Calculated properties

## tetragonal PTO, +2.4% (001) biaxial strain
HSE results
computed E_g^dir: 3.075 eV

## calcium fluoride (No. 62), -1% axial strain in the [010] direction
r²SCAN results
computed E_g^dir: 8.705 eV
experiment: unstrained CaF2 (Fm-3m): smallest direct gap = 12.1 eV (far-UV reflectance)